## CaBa<sub>2</sub>H<sub>6</sub> in No. 139
r2SCAN results
atomic volume: 17 A^3/atom

## Zn2P2S6 in C2/m
HSE06 results
calculated E<sub>g</sub>: 3.1 eV
measured: band gap = 3.5 eV

## CuSrC in No. 12
r2SCAN results
E<sub>f</sub>: 0.0 eV/atom

## VO<sub>4</sub>B in No. 143
DD-r2SCANH results
DD-r2SCANH minimum direct gap minus fundamental gap: 0.51 eV

## MoK<sub>4</sub>O<sub>5</sub> in No. 2
HSE06 results
calculated E<sub>g</sub>: 4.3 eV

## Co<sub>2</sub>Sm<sub>3</sub>Ge<sub>4</sub> in No. 12
r2SCAN results
mass density: 8.04 g cm⁻³
energy above the lowest-energy combination of other phases: 27 meV per atom
density of states at the Fermi level: 0.46 per eV per atom

## DyIrSi in Pnma
r2SCAN results
mass density: 11.92 g cm⁻³
energy above the lowest-energy combination of other phases: -24 meV per atom
density of states at the Fermi level: 0.34 per eV per atom

## Si: silicon with 2 O added, structure 0fd51a
PBEsol results
E − E<sub>start</sub>: -0.69 eV

## ThLaN<sub>2</sub> (10-12) in No. 194
r2SCAN results
work function Φ: 2.5 eV

## Al<sub>3</sub>BC (11-20) in No. 194
r2SCAN+rVV10 results
surface energy σ: 2.3 J/m²

## H in Cu (c_Ti = 10 ppm, T = 260 °C)
PBE results
E<sub>m</sub>: 0.355 eV
trap-site binding energy: 0.177 eV

## ZnNiF6 in R-3
r2SCAN's bands and phonons, by Fröhlich's formula results
Fröhlich parameter max(α<sub>e</sub>, α<sub>h</sub>) with r²SCAN phonons: 4.7